DFT results

Ga2SiS (I-42d, #122), temperature: 300 by HSE06 -> largest principal value of the lattice thermal conductivity tensor at 300 K (HSE06, phonon BTE) 12.98 W m-1 K-1, mean lattice contribution to the thermal conductivity at 300 K with all elements monoisotopic (Boltzmann equation, HSE06) 12.36 W m-1 K-1, Γ_4ph/Γ_total of heat-carrying modes (300 K, BTE, HSE06) 9.2 %, phonon MFP at 50% of cumulative κ_L at 300 K from the HSE06 Boltzmann transport equation 172.7 nm, κ_lat (a axis, 300 K, HSE06 BTE) 11.81 W m-1 K-1, κ_L along b at 300 K (BTE, HSE06) 11.81 W m-1 K-1
La3Ag (P4/mmm, #123) by r2SCAN (remark: the magnetic order is undecided) -> maximum on-site magnetic moment 0.19 μB, magnetisation μ_0M 0.08 T, absolute spin polarisation at the Fermi level 13 %, ferromagnetic stabilization energy relative to the lowest competing magnetic order 2 meV per magnetic atom
Cs3Nb2SbO6F6 (P2/c, #13), (010) face by r2SCAN -> E_vac − E_VBM 4.14 eV
PaTcGe (P4/nmm, #129) by r2SCAN -> computed energy band gap 0.00 eV
CdZn3Sb8O16 (P1, #1) by r2SCAN+rVV10 -> ΔH_f -1.46 eV/atom
Ti3O2 (R-3c) by r2SCAN -> magnetic moment 0.00 μ_B/atom
AlSbO4 (P2/c), (11-1) surface by r2SCAN -> E_vac − E_VBM 7.43 eV
Nb2Ru6B (Fm-3m, #225), spin-orbit: if heavy by isotropic Eliashberg theory in r2SCAN -> isotropic Eliashberg T_c 0.7 K
PbMgSi2O6 (C2/c, #15), temperature: 300 by r2SCAN -> largest principal value of the r2SCAN BTE lattice thermal conductivity tensor at 300 K 5.85 W m-1 K-1, r2SCAN-BTE orientationally averaged lattice thermal conductivity at 300 K in the isotopically pure limit 4.57 W m-1 K-1, proportion of heat-carrying phonon scattering due to four-phonon interactions in an r2SCAN BTE calculation at 300 K 6.0 %, mean free path above which phonons carry half of the heat at 300 K (Boltzmann transport, r²SCAN) 17.1 nm, κ_ph,a (300 K, r2SCAN BTE) 4.31 W m-1 K-1, lattice thermal conductivity along the b axis at 300 K (BTE, r2SCAN) 3.48 W m-1 K-1
Pb3MoO6 (P21/m, #11), (011) face by r2SCAN -> γ_surf 0.32 J m⁻²
HfNbO3N (P21, #4) by r2SCAN -> magnetic moment 0.00 μ_B/atom
Cs2PdSe16 (P-4b2, #117), temperature: 300 by Boltzmann equation in r2SCAN+rVV10 -> average lattice thermal conductivity at 300 K from the Boltzmann transport equation with r2SCAN 0.30 W m-1 K-1, lattice thermal conductivity along the least conductive direction at 300 K (BTE, r2SCAN) 0.23 W m-1 K-1, ratio of maximum to minimum directional lattice thermal conductivity at 300 K from the Boltzmann transport equation with the r2SCAN functional 1.41, average frequency-normalised phonon broadening at 300 K from r2SCAN including dispersion interactions 5.6 %, relative coherence contribution to the lattice thermal conductivity at 300 K (dispersion-corrected r2SCAN) 51 %
PdBr2 (R-3, #148) by r2SCAN -> density ρ 5.20 g/cm3, energy relative to competing phases -66 meV/atom, cohesive energy E_c 2.68 eV/atom; vs measured: PdBr2 (P21/c): cohesive energy = 2.47 eV per atom (heats of formation); PdBr2 (monoclinic P2_1/c, P21/c): density = 5.35 g/cm³ (pyknometry)
2H-TaSe2 by r2SCAN -> maximum on-site magnetic moment 0.41 μB, magnetisation μ_0M 0.00 T, ferromagnetic stabilization energy relative to the lowest competing magnetic order -25.8 meV per magnetic atom
BaPd3Ge2 (P6/mmm) by PBEsol -> atomic volume 19.2 Å³/atom
Ac2CuO4 (P4/nmm, #129) by r2SCAN+U -> magnetic moment 0.00 μ_B/atom
Fe4O5 (Cmcm, #63) by r2SCANh -> density ρ 5.74 g/cm3
KTlZnSiTe4 (I222), temperature: 300 by Boltzmann equation in PET-MAD, on a structure that the potential relaxed and DFT didn't -> average phonon thermal conductivity at 300 K from Boltzmann transport with an ML potential 0.39 W m-1 K-1, highest principal lattice thermal conductivity at 300 K from the Peierls–Boltzmann equation with a machine-learned force field 0.73 W m-1 K-1, Boltzmann-transport lattice thermal conductivity κ_l along the poorest-conducting direction at 300 K from a machine-learned force field 0.21 W m-1 K-1, highest-to-lowest directional ratio of lattice thermal conductivity κ_l at 300 K obtained by solving the BTE with a machine learning potential (MLP) 3.43, average isotopically pure lattice thermal conductivity at 300 K (BTE, machine-learning potential) 0.40 W m-1 K-1, mean frequency-normalised phonon linewidth at 300 K from MLIP-based Boltzmann transport 7.46 %
HgV2O6 (Cmce) by a fit to the RPA's screening (on r2SCAN's bands) -> screening wave vector 1.30 Å⁻¹
Sr2AlRhO6 (P63mc, #186) by r2SCAN -> maximum on-site magnetic moment 0.87 μB, magnetisation μ_0M 0.19 T, absolute spin polarisation at the Fermi level 100 %, ferromagnetic stabilization energy relative to the lowest competing magnetic order 22 meV per magnetic atom
LiVRuSi (P4/nmm) by r2SCAN -> atomic volume 13.4 Å³/atom
raspite (PbWO4) by r2SCAN -> bulk modulus B 59 GPa; vs measured: PbWO4 (I41/a): bulk modulus = 66 GPa (powder, equation of state fitted to measured pressure-volume data)
Rh3SbS6 (R3), (2-1-13) surface by r2SCAN -> γ_surf 0.65 J m⁻²
Ti6O11 (P1) by r2SCAN+U -> lowest optic-mode frequency ω_opt,min 110 1/cm